{"formula": "ZnAu2Br4", "sg": "Ima2, No. 46", "xc": "r2SCAN meta-GGA", "mean atomic volume [Å^3/atom]": 31.7}
{"formula": "Rb2UTiO6", "sg": "R3m", "xc": "r2SCAN meta-GGA", "formation energy [eV atom⁻¹]": -2.92}
{"formula": "Nb2CS", "sg": "R3m", "xc": "r2SCAN meta-GGA", "magnetic moment per atom [μB/atom]": 0.00}
{"formula": "SrTeO3", "sg": "R3m, No. 160", "xc": "HSE06 hybrid DFT", "formation energy [eV atom⁻¹]": -1.76}
{"formula": "Pa14Ni8Cu42Al", "sg": "P-6, No. 174", "xc": "r2SCAN, from the Fermi surface", "average plasma frequency ωp [eV]": 0.99}
{"formula": "SrAu4Zn2", "sg": "I4/mmm, No. 139", "xc": "r2SCAN+rVV10", "computed band-gap energy [eV]": 0.00}
{"formula": "PbIn2S4", "sg": "Pnma, No. 62", "xc": "r2SCAN meta-GGA", "formation energy [eV atom⁻¹]": -0.75}
{"formula": "La3Bi3Te2", "sg": "I4/mmm", "case": "wavelength: 633, thickness: 10", "xc": "r2SCAN meta-GGA", "chroma C*": 9, "solar absorptivity of a planar surface [%]": 53, "daylight transmission through a film of thickness 10 nm [%]": 32, "width of the hyperbolic energy window [eV]": 1.10}
{"formula": "AlGe2Se", "sg": "P-3m1, No. 164", "xc": "r2SCAN meta-GGA", "DOS effective mass of electrons mde [m_e]": 1.01, "smallest principal value of the conduction-band effective mass tensor [m_e]": 0.30, "maximum directional electron effective mass [m_e]": 0.44, "CB to CB+1 separation ΔE at the CBM k-point [eV]": 0.72, "DOS effective mass md* for holes [m_e]": 1.46, "lowest hole effective mass in any crystal direction [m_e]": 0.30}
{"formula": "Li2Pb2Te3", "sg": "P-3m1, No. 164", "xc": "r2SCAN meta-GGA", "density ρ [g/cm^3]": 6.35, "E_hull (compound itself excluded from the hull) [meV atom⁻¹]": 55, "E_coh [eV atom⁻¹]": 2.97}
{"formula": "TaNbO2Cl4", "sg": "P-1, No. 2", "xc": "r2SCAN+rVV10", "remark": "without LO-TO splitting", "highest optical phonon frequency at Γ [cm^-1]": 946}
{"formula": "LiIO3", "sg": "P63, No. 173", "measured": "static permittivity = 6.6 (for longitudinal-wave transducer element)", "xc": "r2SCAN meta-GGA", "static relative permittivity": 7.6}
{"formula": "TcRh2", "sg": "P-6m2, No. 187", "xc": "DFT (PBEsol)", "resistivity ρ at 300 K [micro-ohm cm]": 9.4}
{"formula": "TiFeCoAl", "sg": "P4/nmm, No. 129", "xc": "r2SCAN meta-GGA", "remark": "the magnetic order is undecided", "largest atom-resolved magnetic moment [Bohr magnetons]": 0.13, "net magnetization [T]": 0.00, "spin polarization ratio at the Fermi energy (absolute value) [%]": 52, "energetic preference for ferromagnetism over the lowest-lying alternative ordering [meV per magnetic atom]": 0.0}
{"formula": "CaPtGa", "sg": "Pnma, No. 62", "xc": "r2SCAN, for the best-conducting or the mean polarisation", "lowest plasmon energy (best-conducting or mean polarization) [eV]": 12.05}
{"formula": "GaSbO4", "sg": "Cmmm, No. 65", "xc": "HSE06 hybrid DFT", "formation energy [eV atom⁻¹]": -1.64}
{"formula": "LiTaSiO5", "sg": "P21/c, No. 14", "xc": "r2SCAN+rVV10", "magnetic moment per atom [μB/atom]": 0.00}
{"formula": "TiPd3", "sg": "I4/mmm, No. 139", "measured": "TiPd3 (Pm-3m): volume = 13.94 Å³/atom (diffraction)", "xc": "r2SCAN meta-GGA", "mean atomic volume [Å^3/atom]": 14.8}
{"formula": "AgHgSBr", "sg": "Pmma, No. 51", "xc": "HSE06 hybrid DFT", "computed band-gap energy [eV]": 2.42}
{"formula": "KNaB2O4", "sg": "R-3", "xc": "r2SCAN meta-GGA", "magnetic moment per atom [μB/atom]": 0.00}
{"formula": "BaAg2Se2", "sg": "Pnma, No. 62", "xc": "r2SCAN+rVV10", "largest principal effective mass of holes [m_e]": 2.05, "vertical energy spacing from the valence band edge to the next band below [eV]": 0.32, "smallest splitting between the lowest and next conduction bands near the conduction band minimum [eV]": 0.93, "smallest energy separation to the next band among states near the valence band maximum [eV]": 0.13, "abs(Ec↑ − Ec↓) [eV]": 0.00, "magnitude of the exchange splitting of the valence band edge [eV]": 0.00}
{"formula": "Lu2Ir2Ge", "sg": "Immm, No. 71", "xc": "r2SCAN+rVV10", "magnetic moment per atom [μB/atom]": 0.00}
{"formula": "AgCl", "sg": "P63/mmc, No. 194", "case": "temperature: 300, carriers: holes, doping: 19", "measured": "AgCl (Fm-3m): band gap = 3.2 eV (indirect)", "xc": "r2SCAN's bands with HSE06's correction to the gap (with spin-orbit coupling)", "computed Eg^SOC [eV]": 2.32}
{"formula": "BaGa2H2", "sg": "P-3m1, No. 164", "xc": "r2SCAN+rVV10", "computed band-gap energy [eV]": 0.00}